## Li$_{2}$MgTiO$_{4}$ (space group P2/c)
r²SCAN results
E$_{f}$: -2.90 eV per atom

## Sc$_{3}$CoNi$_{2}$Sb$_{3}$ (space group I-4m2)
r²SCAN results
average volume per atom: 18.8 Å^3/atom

## Rh$_{3}$Tl$_{4}$Bi$_{2}$ (space group I4/mcm)
r²SCAN results
ρ: 12.91 g/cm3
energy relative to competing phases: 50 meV atom⁻¹
atomisation energy per atom: 3.29 eV per atom
Fermi-level density of states: 0.49 per eV per atom

## Sc$_{4}$Hf$_{3}$O$_{12}$ (space group P-1)
PBE results
calculated E$_{g}$^dir: 4.28 eV

## octalithium silicate (space group P6$_{3}$cm)
HSE06 results
calculated energy gap: 6.46 eV

## LiBaAlAs$_{2}$ (space group I-4m2)
r²SCAN results
E$_{f}$: -1.06 eV per atom

## dicesium tin hexaiodide double perovskite
r2SCAN+rVV10 results
average volume per atom: 43.8 Å^3/atom
experiment: volume = 43.67 Å³/atom (293 K, diffraction)

## Fe$_{6}$Ge$_{2}$B (space group P-62m)
r²SCAN results
max. atomic moment: 2.51 μB
volume magnetization μ$_{0M}$: 1.56 T
absolute spin polarisation at the Fermi level: 72 %
FM stabilisation energy against the most favourable competing order: 38 meV per magnetic atom

## TaCoSi (space group Cmcm), non-spin-polarized
r²SCAN results
E$_{f}$: -0.58 eV per atom

## Zr2Bi (space group I4/mmm)
PBE results
average volume per atom: 24.1 Å^3/atom

## niobium(II) oxide (space group Pm-3m)
PBEsol results
E$_{f}$: -2.12 eV per atom
experiment: formation enthalpy = -405.8 kJ/mol, or -2.103 eV/atom (298 K)

## PdInSn$_{2}$ (space group Cmce)
r²SCAN results
ρ: 8.43 g/cm3
energy relative to competing phases: 60 meV atom⁻¹
atomisation energy per atom: 3.52 eV per atom
Fermi-level density of states: 0.28 per eV per atom

## perovskite TlCrO$_{3}$
r2SCAN+U results
E$_{f}$: -1.61 eV per atom

## CoO2 (space group I4/m)
r²SCAN results
magnetic moment: 0.00 μ_B/atom

## Cs$_{3}$FeCl$_{2}$F$_{4}$ (space group P4/mmm)
r²SCAN results
average volume per atom: 23.6 Å^3/atom

## orthorhombic BaI2 (space group Pnma)
r²SCAN results
magnetic moment: 0.00 μ_B/atom